Computed values

With Boltzmann equation in r2SCAN, we obtain for CaZrN2 [R-3m] an off-diagonal share of the lattice thermal conductivity at room temperature from r2SCAN Boltzmann transport of 2.05 %, a κph anisotropy ratio (max/min, 300 K, r2SCAN-BTE) of 1.70, a lowest principal lattice thermal conductivity at room temperature from the phonon Boltzmann equation with r2SCAN force constants of 8.64 W m-1 K-1, a r2SCAN average phonon linewidth-to-frequency ratio at room temperature of 2.2 % and an isotropic average of the lattice thermal conductivity at room temperature at the r2SCAN level of 12.69 W m-1 K-1.
Calculations on orthorhombic AlGeO5Y [Pbam] with Boltzmann equation in r2SCAN yield an off-diagonal share of the lattice thermal conductivity at room temperature from r2SCAN Boltzmann transport of 5.78 %, a κph anisotropy ratio (max/min, 300 K, r2SCAN-BTE) of 1.32, a lowest principal lattice thermal conductivity at room temperature from the phonon Boltzmann equation with r2SCAN force constants of 9.25 W m-1 K-1, an average frequency-normalised phonon linewidth at room temperature (Boltzmann transport, r2SCAN) of 1.24 % and an isotropic average of the lattice thermal conductivity at room temperature at the r2SCAN level of 10.89 W m-1 K-1.
With Boltzmann equation in r2SCAN, we obtain for tetragonal AgCu2S4Ta [P-42m] an off-diagonal share of the lattice thermal conductivity at room temperature from r2SCAN Boltzmann transport of 2.41 %, a κph anisotropy ratio (max/min, 300 K, r2SCAN-BTE) of 1.39, a lowest principal lattice thermal conductivity at room temperature from the phonon Boltzmann equation with r2SCAN force constants of 2.69 W m-1 K-1, an average frequency-normalised phonon linewidth at room temperature (Boltzmann transport, r2SCAN) of 3.10 % and an isotropic average of the lattice thermal conductivity at room temperature at the r2SCAN level of 3.39 W m-1 K-1.
Calculations on cubic AsGa4P3 [P-43m] with Boltzmann equation in r2SCAN yield an off-diagonal share of the lattice thermal conductivity at room temperature from r2SCAN Boltzmann transport of 0.39 %, a κph anisotropy ratio (max/min, 300 K, r2SCAN-BTE) of 1.00, a lowest principal lattice thermal conductivity at room temperature from the phonon Boltzmann equation with r2SCAN force constants of 50.25 W m-1 K-1, a r2SCAN average phonon linewidth-to-frequency ratio at room temperature of 0.5 % and an isotropic average of the lattice thermal conductivity at room temperature at the r2SCAN level of 50.25 W m-1 K-1.
Calculations on orthorhombic As4Ru [C2221] with Boltzmann equation in r2SCAN yield an off-diagonal share of the lattice thermal conductivity at room temperature from r2SCAN Boltzmann transport of 0.73 %, a κph anisotropy ratio (max/min, 300 K, r2SCAN-BTE) of 1.31, a lowest principal lattice thermal conductivity at room temperature from the phonon Boltzmann equation with r2SCAN force constants of 10.47 W m-1 K-1, an average frequency-normalised phonon linewidth at room temperature (Boltzmann transport, r2SCAN) of 0.37 % and an isotropic average of the lattice thermal conductivity at room temperature at the r2SCAN level of 11.6 W m-1 K-1.
As measured, AgGaSe2 (I-42d) has a thermal conductivity of 1 W/(m K) (chalcopyrite). With Boltzmann equation in r2SCAN, we obtain for chalcopyrite AgGaSe2 [I-42d] an off-diagonal share of the lattice thermal conductivity at room temperature from r2SCAN Boltzmann transport of 15.07 %, a κph anisotropy ratio (max/min, 300 K, r2SCAN-BTE) of 1.14, a lowest principal lattice thermal conductivity at room temperature from the phonon Boltzmann equation with r2SCAN force constants of 0.75 W m-1 K-1, an average frequency-normalised phonon linewidth at room temperature (Boltzmann transport, r2SCAN) of 5.08 % and a r2SCAN BTE lattice thermal conductivity at room temperature, averaged over x, y and z of 0.82 W m-1 K-1.
Experimentally, LuAlO3 (Pnma) has a thermal conductivity of 11 W/(m K) (perovskite, 298 K, undoped, average of literature values). Calculations on orthorhombic LuAP with Boltzmann equation in r2SCAN yield an off-diagonal share of the lattice thermal conductivity at room temperature from r2SCAN Boltzmann transport of 5.00 %, a κph anisotropy ratio (max/min, 300 K, r2SCAN-BTE) of 1.11, a lowest principal lattice thermal conductivity at room temperature from the phonon Boltzmann equation with r2SCAN force constants of 10.37 W m-1 K-1, an average frequency-normalised phonon linewidth at room temperature (Boltzmann transport, r2SCAN) of 1.40 % and an isotropic average of the lattice thermal conductivity at room temperature at the r2SCAN level of 11.1 W m-1 K-1.
Calculations on wolframite-type magnesium tungstate [P2/c] with Boltzmann equation in r2SCAN yield an off-diagonal share of the lattice thermal conductivity at room temperature from r2SCAN Boltzmann transport of 4.55 %, a κph anisotropy ratio (max/min, 300 K, r2SCAN-BTE) of 1.95, a lowest principal lattice thermal conductivity at room temperature from the phonon Boltzmann equation with r2SCAN force constants of 5.27 W m-1 K-1, an average frequency-normalised phonon linewidth at room temperature (Boltzmann transport, r2SCAN) of 1.60 % and a r2SCAN BTE lattice thermal conductivity at room temperature, averaged over x, y and z of 7.44 W m-1 K-1.
Calculations on cubic As3In4P [P-43m] with Boltzmann equation in r2SCAN+rVV10 yield an off-diagonal share of the lattice thermal conductivity at room temperature from r2SCAN Boltzmann transport of 0.68 %, a κph anisotropy ratio (max/min, 300 K, r2SCAN-BTE) of 1.00, a lowest principal lattice thermal conductivity at room temperature from the phonon Boltzmann equation with r2SCAN force constants of 29.28 W m-1 K-1, an average frequency-normalised phonon linewidth at room temperature (Boltzmann transport, r2SCAN) of 0.91 % and a mean phonon thermal conductivity κph at room temperature calculated using r2SCAN with van der Waals corrections of 29.28 W m-1 K-1.
Calculations on As2TeSe2 [C2/m] with Boltzmann equation in r2SCAN+rVV10 yield an off-diagonal share of the lattice thermal conductivity at room temperature from r2SCAN Boltzmann transport of 11.69 %, a κph anisotropy ratio (max/min, 300 K, r2SCAN-BTE) of 5.06, a lowest principal lattice thermal conductivity at room temperature from the phonon Boltzmann equation with r2SCAN force constants of 0.54 W m-1 K-1, an average frequency-normalised phonon linewidth at room temperature (Boltzmann transport, r2SCAN) of 5.06 % and a r2SCAN BTE lattice thermal conductivity at room temperature, averaged over x, y and z of 1.38 W m-1 K-1.
With Boltzmann equation in r2SCAN, we obtain for Mg2InPN4 [Pmn21] an off-diagonal share of the lattice thermal conductivity at room temperature from r2SCAN Boltzmann transport of 0.57 %, a κph anisotropy ratio (max/min, 300 K, r2SCAN-BTE) of 1.34, a lowest principal lattice thermal conductivity at room temperature from the phonon Boltzmann equation with r2SCAN force constants of 25.14 W m-1 K-1, a r2SCAN average phonon linewidth-to-frequency ratio at room temperature of 0.6 % and an isotropic average of the lattice thermal conductivity at room temperature at the r2SCAN level of 30.7 W m-1 K-1.
Calculations on Pb3TiO5 [P21] with Boltzmann equation in r2SCAN yield an off-diagonal share of the lattice thermal conductivity at room temperature from r2SCAN Boltzmann transport of 27.78 %, a κph anisotropy ratio (max/min, 300 K, r2SCAN-BTE) of 1.47, a lowest principal lattice thermal conductivity at room temperature from the phonon Boltzmann equation with r2SCAN force constants of 0.88 W m-1 K-1, an average frequency-normalised phonon linewidth at room temperature (Boltzmann transport, r2SCAN) of 5.74 % and an isotropic average of the lattice thermal conductivity at room temperature at the r2SCAN level of 1.08 W m-1 K-1.
With Boltzmann equation in r2SCAN, we obtain for rhombohedral AlAsGaP [R3m] an off-diagonal share of the lattice thermal conductivity at room temperature from r2SCAN Boltzmann transport of 0.13 %, a κph anisotropy ratio (max/min, 300 K, r2SCAN-BTE) of 1.14, a lowest principal lattice thermal conductivity at room temperature from the phonon Boltzmann equation with r2SCAN force constants of 45.21 W m-1 K-1, an average frequency-normalised phonon linewidth at room temperature (Boltzmann transport, r2SCAN) of 0.47 % and a r2SCAN BTE lattice thermal conductivity at room temperature, averaged over x, y and z of 49.45 W m-1 K-1.
Calculations on orthorhombic As3Ca3Ga [Pnma] with Boltzmann equation in r2SCAN yield an off-diagonal share of the lattice thermal conductivity at room temperature from r2SCAN Boltzmann transport of 12.35 %, a κph anisotropy ratio (max/min, 300 K, r2SCAN-BTE) of 2.38, a lowest principal lattice thermal conductivity at room temperature from the phonon Boltzmann equation with r2SCAN force constants of 1.29 W m-1 K-1, a r2SCAN average phonon linewidth-to-frequency ratio at room temperature of 1.5 % and a r2SCAN BTE lattice thermal conductivity at room temperature, averaged over x, y and z of 1.95 W m-1 K-1.
Calculations on rhombohedral Ba2BrSb [R-3m] with Boltzmann equation in r2SCAN+rVV10 yield an off-diagonal share of the lattice thermal conductivity at room temperature from r2SCAN Boltzmann transport of 4.18 %, a κph anisotropy ratio (max/min, 300 K, r2SCAN-BTE) of 1.77, a lowest principal lattice thermal conductivity at room temperature from the phonon Boltzmann equation with r2SCAN force constants of 1.01 W m-1 K-1, an average frequency-normalised phonon linewidth at room temperature (Boltzmann transport, r2SCAN) of 2.73 % and a r2SCAN BTE lattice thermal conductivity at room temperature, averaged over x, y and z of 1.53 W m-1 K-1.
In experiments on Cu3NbS4 (P-43m), the thermal conductivity is 2.71 W/(m K) (polycrystal, 323 K, laser flash). Calculations on sulvanite copper niobium sulfide [P-43m] with Boltzmann equation in r2SCAN yield an off-diagonal share of the lattice thermal conductivity at room temperature from r2SCAN Boltzmann transport of 2.73 %, a κph anisotropy ratio (max/min, 300 K, r2SCAN-BTE) of 1.00, a smallest principal value of the lattice thermal conductivity tensor at room temperature calculated with the r²SCAN functional of 4.24 W m-1 K-1, an average frequency-normalised phonon linewidth at room temperature (Boltzmann transport, r2SCAN) of 2.39 % and a r2SCAN BTE lattice thermal conductivity at room temperature, averaged over x, y and z of 4.24 W m-1 K-1.
With Boltzmann equation in r2SCAN+rVV10, we obtain for BaCu2SnS4 [P3121] an off-diagonal share of the lattice thermal conductivity at room temperature from r2SCAN Boltzmann transport of 9.45 %, a κph anisotropy ratio (max/min, 300 K, r2SCAN-BTE) of 1.03, a lowest principal lattice thermal conductivity at room temperature from the phonon Boltzmann equation with r2SCAN force constants of 2.06 W m-1 K-1, an average frequency-normalised phonon linewidth at room temperature (Boltzmann transport, r2SCAN) of 3.85 % and a r2SCAN BTE lattice thermal conductivity at room temperature, averaged over x, y and z of 2.10 W m-1 K-1.
Calculations on monoclinic As2O8SrZn2 [P21/c] with Boltzmann equation in r2SCAN yield an off-diagonal share of the lattice thermal conductivity at room temperature from r2SCAN Boltzmann transport of 29.39 %, a κph anisotropy ratio (max/min, 300 K, r2SCAN-BTE) of 1.51 and an average frequency-normalised phonon linewidth at room temperature (Boltzmann transport, r2SCAN) of 3.65 %.
Calculations on monoclinic Cu2SSiTe3Zn [Cm] with Boltzmann equation in r2SCAN yield an off-diagonal share of the lattice thermal conductivity at room temperature from r2SCAN Boltzmann transport of 1.17 %, a κph anisotropy ratio (max/min, 300 K, r2SCAN-BTE) of 1.15, a lowest principal lattice thermal conductivity at room temperature from the phonon Boltzmann equation with r2SCAN force constants of 5.58 W m-1 K-1, an average frequency-normalised phonon linewidth at room temperature (Boltzmann transport, r2SCAN) of 1.73 % and an isotropic average of the lattice thermal conductivity at room temperature at the r2SCAN level of 6.03 W m-1 K-1.
Measurements on MgSiO3 (enstatite, Pbca) find a thermal conductivity of 4.5 W/(m K) (298 K, average of literature measurements, mostly 20-35 C). With Boltzmann equation in r2SCAN, we obtain for akimotoite (magnesium metasilicate) an off-diagonal share of the lattice thermal conductivity at room temperature from r2SCAN Boltzmann transport of 1.86 %, a κph anisotropy ratio (max/min, 300 K, r2SCAN-BTE) of 1.40, a lowest principal lattice thermal conductivity at room temperature from the phonon Boltzmann equation with r2SCAN force constants of 20.13 W m-1 K-1, an average frequency-normalised phonon linewidth at room temperature (Boltzmann transport, r2SCAN) of 0.87 % and an isotropic average of the lattice thermal conductivity at room temperature at the r2SCAN level of 25.4 W m-1 K-1.
In experiments on GaS (P63/mmc), the thermal conductivity is 10 W/(m K) (single crystal, in the basal plane, 295 K, steady-state heat flow). With Boltzmann equation in r2SCAN+rVV10, we obtain for hexagonal gallium(II) sulfide an off-diagonal share of the lattice thermal conductivity at room temperature from r2SCAN Boltzmann transport of 0.00 %, a κL,max/κL,min (r2SCAN+vdW, 300 K) of 13.4, a lowest principal lattice thermal conductivity at room temperature from the phonon Boltzmann equation with r2SCAN force constants of 3.07 W m-1 K-1, a mean fractional phonon linewidth ⟨Γ/ω⟩ at room temperature from vdW-corrected r²SCAN of 0.5 % and a r2SCAN BTE lattice thermal conductivity at room temperature, averaged over x, y and z of 28.43 W m-1 K-1.
Calculations on monoclinic Lu2Mo4O15 [P21/c] with Boltzmann equation in r2SCAN yield an off-diagonal share of the lattice thermal conductivity at room temperature from r2SCAN Boltzmann transport of 37.22 %, a κph anisotropy ratio (max/min, 300 K, r2SCAN-BTE) of 1.37, a lowest principal lattice thermal conductivity at room temperature from the phonon Boltzmann equation with r2SCAN force constants of 1.00 W m-1 K-1, an average frequency-normalised phonon linewidth at room temperature (Boltzmann transport, r2SCAN) of 4.34 % and an isotropic average of the lattice thermal conductivity at room temperature at the r2SCAN level of 1.23 W m-1 K-1.
Calculations on wurtzite magnesium selenide with Boltzmann equation in r2SCAN yield an off-diagonal share of the lattice thermal conductivity at room temperature from r2SCAN Boltzmann transport of 0.15 %, a κph anisotropy ratio (max/min, 300 K, r2SCAN-BTE) of 1.17, a lowest principal lattice thermal conductivity at room temperature from the phonon Boltzmann equation with r2SCAN force constants of 23.56 W m-1 K-1, an average frequency-normalised phonon linewidth at room temperature (Boltzmann transport, r2SCAN) of 0.74 % and a r2SCAN BTE lattice thermal conductivity at room temperature, averaged over x, y and z of 24.91 W m-1 K-1.
With Boltzmann equation in r2SCAN, we obtain for tetragonal Ca3Ga2Ge2O12Si [I41/acd] an off-diagonal share of the lattice thermal conductivity at room temperature from r2SCAN Boltzmann transport of 11.36 % and an average frequency-normalised phonon linewidth at room temperature (Boltzmann transport, r2SCAN) of 1.29 %.